Q: What does LDA give for simple cubic Bi [Pm-3m]?
A: The calculated VBM–CBM gap is 0.00 eV.
Measurements on Bi (phase not stated) find a band gap of 0.8 eV (monolayer, planar honeycomb bonded to SiC(0001), topologically nontrivial gap).

Task: estimate the HSE result for Cd3HgSSe3 [P3m1].
Answer: calculated VBM–CBM gap 1.13 eV

Q: What does HSE give for CaCu6Ga2 [P4/mmm]?
A: The calculated VBM–CBM gap is 0.00 eV.

Task: estimate the GGA-PBEsol result for BeF4Na2 [I-42m].
Answer: calculated VBM–CBM gap 6.61 eV

Task: estimate the HSEsol result for Al2BN2Sb [P3m1].
Answer: calculated VBM–CBM gap 0.00 eV

Q: What does MS0 give for Co2BiSbO6 [R-3] (spins ferromagnetic)?
A: The calculated VBM–CBM gap is 0.00 eV.

Q: What does WC give for GeHf3O8 [I-42m]?
A: The calculated VBM–CBM gap is 4.53 eV.

Task: estimate the HSE result for Al2AsCuSe2 [I-4m2].
Answer: calculated VBM–CBM gap 1.85 eV

Task: estimate the HSE result for cadmium silicon diphosphide [I-42d] (under uniaxial strain of -0.8% in the [110] direction).
Answer: calculated VBM–CBM gap 2.05 eV
In the lab, unstrained CdSiP2 (chalcopyrite, I-42d) shows a band gap of 2.2 eV (0 K).

Task: estimate the GGA-PBEsol result for RhV [Cmmm] (-3% (001) biaxial strain).
Answer: calculated VBM–CBM gap 0.00 eV

Q: What does OFR2 give for GaIn5Se8 [I-4] (using the In5GaS8 cell parameters)?
A: The calculated VBM–CBM gap is 0.00 eV.

Q: What does TPSS give for Hg2PbSe4Zn [R3m]?
A: The calculated VBM–CBM gap is 0.25 eV.

Task: estimate the GGA-PBEsol result for LiIO3 [P63] (+2% uniaxial strain along [0001]).
Answer: calculated VBM–CBM gap 3.31 eV
Experimentally, unstrained LiIO3 (P63) has a band gap of 4.0 eV (room-temperature experimental gap).

Q: What does N12-SX give for an atomically thin sheet of Br3Ga2P3Si2?
A: The calculated VBM–CBM gap is 2.97 eV.

Task: estimate the non-SCC DFTB+LJ (tight binding) result for Chevrel-phase Mo3S4 (6 GPa).
Answer: calculated VBM–CBM gap 0.00 eV
In the lab, Mo3S4 (Mo6PbS8 type, R-3) at ambient pressure shows a band gap of 0 eV (a metal, no gap).

Task: estimate the HISS+SOC result for C6H8As2 [P21/c] (4 GPa).
Answer: calculated VBM–CBM gap 1.79 eV